First-principles data

Within DFT-PBEsol, L11 PtCu is found to have a V/N of 13.4 Å^3/atom. AlB2-type titanium diboride (at 3 GPa) was studied in PET-OMat-S (machine-learned potential), where its V/N equals 8.5 Å^3/atom. Measurements on TiB2 (P6/mmm) at ambient pressure find a volume of 8.55 Å³/atom (diffraction).